Computed values

1. tantalum cobalt boride (TaCo$_3$B$_2$) (P6/mmm): PET-OMat-S (machine-learned potential) elastic modulus C$_{44}$ 199.5 GPa, Hill-averaged Poisson ratio 0.254, longitudinal wave velocity of the polycrystalline aggregate 6.784 km/s, polycrystalline shear wave velocity 3.897 km/s, elastic Debye temperature θ$_D$ 601.0 K
2. MnCr2B4 (Immm): r2SCAN density ρ 5.968 g cm⁻³, mean NN distance 1.928 Å, unit-cell parameter a 2.942 Å, cell length b 2.955 Å, lattice parameter c 12.94 Å, average Mn-site bond length (12 nearest neighbors) 2.284 Å
3. niobium molybdenum carbide (Nb$_3$MoC$_4$) (R$\bar{3}$m): PBEsol bulk modulus B$_0$ 330 GPa
4. Fe$_3$Pt intermetallic (P2/m): BEEF-vdW D(E) averaged from about 0.2 eV below to about 0.2 eV above E$_F$ 0.731 states/eV per atom, ⟨v$_F$⟩ 3.641 10⁵ m/s, spin polarisation of the electronic states near the Fermi level -60.64 %, largest atomic spin magnetic moment 2.792 μB; vs measured: Fe3Pt (Pm-3m): ordered moment = 2.7 μB (for Fe)
5. Ta4W5 (I4/mmm): r2SCAN bulk modulus B$_0$ 263 GPa
6. LuTiZr6 (P-6m2): MACE-MPA-0 (machine-learned potential) bulk modulus B$_0$ 86 GPa
7. Hf$_4$Pt$_4$TlInSb$_2$ (I$\bar{4}$): OFR2 (remark: doubtful) m$_e$* 0.77 mₑ
8. USbTe (I4/mmm): PBEsol lowest ω$_{opt}$(Γ) (< 0 if imaginary) 53.95 cm⁻¹
9. Co2Cu3In5 (P3m1): PET-OMat-S (machine-learned potential) (remark: without LO-TO splitting) highest Γ-point phonon frequency 235 cm⁻¹
10. SnGePb4 (P-3m1): LAK (remark: doubtful: it includes the strain energy of another functional's geometry) E$_f$ 0.2 eV per atom
11. ordered CdSe$_{0.125}$S$_{0.375}$Te$_{0.5}$ (Pm), at 1 GPa: PET-MAD-S 1.6 (machine-learned potential) V/N 30 Å3/atom
12. SnHfS$_3$Te (P3m1): LDA D(E) averaged from about 0.2 eV below to about 0.2 eV above E$_F$ 0.313 states/eV per atom